## Ra2MgCl6 (I4/m)
r2SCAN+rVV10 results
mean atomic volume: 26.3 Å^3/atom

## Ag2LiHS2 (R3m, No. 160)
DFT (PBE) results
mean atomic volume: 18.2 Å^3/atom

## AuPtTe3 (R3m, No. 160), ISPIN = 1
optB86b-vdW results
mean atomic volume: 26.6 Å^3/atom

## In3AsSe3 (R3m, No. 160)
r2SCAN+rVV10 results
mean atomic volume: 28.5 Å^3/atom

## Zr3N (P6_322, No. 182)
r2SCAN meta-GGA results
mean atomic volume: 18.3 Å^3/atom

## Mo2O6·H2O (Cmc2_1, No. 36)
r2SCAN+rVV10 results
mean atomic volume: 11.9 Å^3/atom

## BaSb2S4 (C2/m, No. 12)
r2SCAN+rVV10 results
mean atomic volume: 26.1 Å^3/atom
measured: BaSb2S4 (P21/c): volume 26.58 Å³/atom (diffraction)

## TiCaB4 (P6/mmm, No. 191)
DFT (PBE) results
mean atomic volume: 10.2 Å^3/atom

## Y4CdTe3 (Pm-3m)
r2SCAN+rVV10 results
mean atomic volume: 28.9 Å^3/atom

## Nb3Lu4SbO16 (C2, No. 5)
r2SCAN meta-GGA results
mean atomic volume: 11.9 Å^3/atom

## K2SnB2O6 (R-3m, No. 166)
r2SCAN+rVV10 results
mean atomic volume: 12.3 Å^3/atom

## WPbO4 (Cc, No. 9)
HSE06 hybrid DFT results
mean atomic volume: 14.3 Å^3/atom
measured: WPbO4 (I41/a): volume 15.28 Å³/atom (diffraction)

## Cd2HgLi (Cmcm, No. 63)
r2SCAN meta-GGA results
mean atomic volume: 19.6 Å^3/atom

## KSbCl2F2 (P2_1/m, No. 11)
r2SCAN meta-GGA results
mean atomic volume: 23.8 Å^3/atom

## NaCuZrS3 (Cmcm)
r2SCAN+rVV10 results
mean atomic volume: 19.1 Å^3/atom

## CoTa3 (Pm-3n, No. 223)
r2SCAN+rVV10 results
mean atomic volume: 16.0 Å^3/atom

## SnRb2O2 (P2_1/m, No. 11)
r2SCAN meta-GGA results
mean atomic volume: 25.8 Å^3/atom
measured: SnRb2O2 (P212121): volume 24.10 Å³/atom (diffraction)

## Pb3O5Te (Cmc2_1, No. 36)
r2SCAN meta-GGA results
mean atomic volume: 19.6 Å^3/atom

## NbO2I (Pnma, No. 62)
r2SCAN+D4 results
mean atomic volume: 19.6 Å^3/atom

## Na2TiOBr4 (Imm2)
rev-vdW-DF2 results
mean atomic volume: 26.3 Å^3/atom

## BaRh2Ge2 (I4/mmm)
DFT (PBE) results
mean atomic volume: 21.6 Å^3/atom

## Cs3Sb2Br9 (P-3m1, No. 164)
r2SCAN+rVV10 results
mean atomic volume: 36.6 Å^3/atom
measured: volume 37.80 Å³/atom (diffraction)

## FePS (P2_1/c, No. 14)
r2SCAN meta-GGA results
mean atomic volume: 13.2 Å^3/atom

## Na2B2O5 (C2, No. 5)
r2SCAN+rVV10 results
mean atomic volume: 9.1 Å^3/atom